Calculated properties

PbFCl-type BaHCl (100) (10.9 Å film) was studied in HSE06@PBE, where its theoretical minimum direct band gap equals 4.458 eV.
Within HSE06@PBE, a (001) film of HfO2 (about 10 Å thick) is found to have a theoretical minimum direct band gap of 5.609 eV.
Within HSE06@PBE, a sheet of MoSSe (P-3m1) (4 layers) is found to have a theoretical minimum direct band gap of 2.223 eV.
ordered Ge₀.₅Si₀.₅P (010) (Cm) (3.5 Å film) was studied in BLYP, where its theoretical minimum direct band gap equals 1.076 eV.
Within LAK, Li₄NH (110) (I4₁/a) (5.1 Å film) is found to have a theoretical minimum direct band gap of 1.826 eV.
Within HSE03, MgZnHgTe₃ (Imm2) is found to have a theoretical minimum direct band gap of 1.359 eV.
A free-standing 2D crystal of ordered In₀.₅Ga₀.₅Se (Pm) (1 layer) was studied in PBE+D3(BJ), where its theoretical minimum direct band gap equals 1.857 eV.
SiGe (P63mc) was studied in HSE06@PBE, where its theoretical minimum direct band gap equals 0.978 eV.
SiO₂ (010) (Cc) (4.4 Å film) was studied in HSE06@PBE, where its theoretical minimum direct band gap equals 7.315 eV. As measured, bulk SiO2 (P42/mnm) has an optical gap of 8.75 eV (single crystal, 290 K, optical absorption threshold).
Within PBE0@PBE, HfGeO₄ (100) (Cmmm) (12.9 Å film) is found to have a theoretical minimum direct band gap of 3.839 eV.
Ga₃Al₂P₂As₃ (11-20) (R3m) (6.0 Å film) was studied in PBE+D3, where its theoretical minimum direct band gap equals 0.485 eV.
Within GGA-PBEsol, LiAgF₂ (Pmn2₁) is found to have a theoretical minimum direct band gap of 1.546 eV.
ordered GaP₀.₅As₀.₅ (11-20) (P3m1) (5.9 Å film) was studied in HSE06@PBE, where its theoretical minimum direct band gap equals 2.080 eV. When GaP0.5As0.5 (alloy, F-43m) is measured, the smallest direct gap is 2.04 eV (polycrystal, 1e+17 carriers per cm³, 300 K, electroreflectance).
Within GGA-PBEsol, MgZnO2 (C2/m) is found to have a theoretical minimum direct band gap of 2.373 eV. In the lab, MgZnO2 (alloy, P63mc) shows a band gap of 4.5 eV (film).
ordered HgS₀.₅Se₀.₅ (010) (Cm) (8.5 Å film) was studied in GGA-PBEsol, where its theoretical minimum direct band gap equals 0.910 eV.
A sheet of BiSb3Se3Te3 (Cm) (1 layer) was studied in HSE06@PBE, where its theoretical minimum direct band gap equals 1.375 eV.